DFT results

InAl2GaAs2Sb2 (Pm), -1.5% biaxial strain in the (010) plane by hybrid DFT (HSE06) -> computed electronic band gap 0.78 eV
beta-brass (ZnCu) by WC -> computed electronic band gap 0.00 eV [experimental value: band gap 0 eV (metallic, no gap)]
calcium magnesium selenide (CaMg3Se4) (Cm) by GW (G0W0@r2SCAN) -> computed electronic band gap 4.28 eV
Rb2HfClBr5 (I4mm) by MS1 -> computed electronic band gap 3.64 eV
Cu2InGaTe4 (I-4), +2.25% biaxial strain in the (110) plane, other dimensions held by PBE0 -> computed electronic band gap 1.47 eV [experimental value: Cu2InGaTe4 (alloy, I-42d): band gap 1.27 eV (film, optical absorption)]
Ge3TeSe8 (R-3m), cell parameters taken from Sn3TeSe8 by hybrid DFT (HSE06) -> computed electronic band gap 0.00 eV
TiGeO4 (I41/a) by hybrid DFT (HSE06) -> computed electronic band gap 4.31 eV
β-selenium(IV) oxide by HSE06+D3(BJ) -> computed electronic band gap 5.31 eV
ordered LiMg0.5Cd0.5 (Fm-3m) by HSE12s -> computed electronic band gap 0.00 eV
ordered Zr0.5Ti0.5N (C2/m) by DFT (r2SCAN) -> computed electronic band gap 0.00 eV
gallium germanium telluride (C2/m), ε_[100] = +1.5%, uniaxial by PBE0-1/3 -> computed electronic band gap 1.63 eV
Hf-Pt compound Hf5Pt3 (P-4m2), ε_[001] = +3%, uniaxial by DFT-PBEsol -> computed electronic band gap 0.00 eV
Ba-Zn-Ga compound BaZn3Ga (I4mm) by DFT (r2SCAN) -> computed electronic band gap 0.00 eV
magnesium tantalum niobium nitride (Mg4TaNbN6) (Cm), (100) plane strained biaxially by +0.8% by optB86b-vdW -> computed electronic band gap 2.80 eV
In2GaAl2Sb5 (R3m), at 1 GPa by DFT (LDA) -> computed electronic band gap 0.00 eV
LaSeCl (F-43m) by TASK -> computed electronic band gap 4.16 eV
ScHfNi (P4/nmm), on the lattice of YHfNi by hybrid DFT (HSE06) -> computed electronic band gap 0.00 eV
Ti2PtAl3 (Cmmm) by LDA (VWN) -> computed electronic band gap 0.00 eV
europium iron hydride (Eu2FeH6) (Fm-3m), (001) plane strained biaxially by -1% by PBEsol+SOC -> computed electronic band gap 0.00 eV
Li3BrI2 (I4/mmm) by GW (G0W0@r2SCAN) -> computed electronic band gap 6.43 eV
HfZrCSe (P-6m2), cell parameters taken from HfZrCS by hybrid DFT (HSE06) -> computed electronic band gap 0.00 eV
Si2CGe (Fmm2), ε_[001] = -0.8%, uniaxial by GFN1-xTB (tight binding) -> computed electronic band gap 0.00 eV
BaCa2PSb (P4mm) by M06-SX -> computed electronic band gap 2.24 eV
Sr2Ca2SbBiO (I4mm), +2% uniaxial strain along [001] by hybrid DFT (HSE06) -> computed electronic band gap 1.44 eV
akimotoite (magnesium metasilicate), [11-20]–[0001] shear strain: +6.75% by WC -> computed electronic band gap 6.06 eV [experimental value: unstrained MgSiO3 (enstatite, Pbca): band gap 8.8 eV (300 K, normal-incidence specular reflectance)]
Au-Cu-Hg compound AuCu3Hg4 (P4/mmm) by hybrid DFT (HSE06) -> computed electronic band gap 0.00 eV
potassium copper phosphide (K3Cu3P2) (R-3m) by DD-PBE0 -> computed electronic band gap 2.19 eV
CdHg3Se3Te (Cm) by LAK -> computed electronic band gap 0.00 eV
magnesium gold phosphide (MgAuP) (P4/nmm) by DFT (r2SCAN) -> computed electronic band gap 0.00 eV
Ti2CuAg3 (P-6m2), -0.75% biaxial strain in the (11-20) plane by LDA (VWN) -> computed electronic band gap 0.00 eV
Cd2BrCl5 (C2) by GW (G0W0@HSE06) -> computed electronic band gap 6.01 eV
rubidium hydrogen sulfide (P21/m), under biaxial strain of +1.5% in the (010) plane, other dimensions fixed by hybrid DFT (HSE06) -> computed electronic band gap 4.17 eV